{"compound": "alpha-NaFeO2-type BiKSe₂", "method": "PBE+D3", "lattice constant a [Å]": 4.249, "lattice constant c [Å]": 22.893, "observed": "a = 4.264, c = 23.029 Å (298 K, synchrotron powder diffraction)"}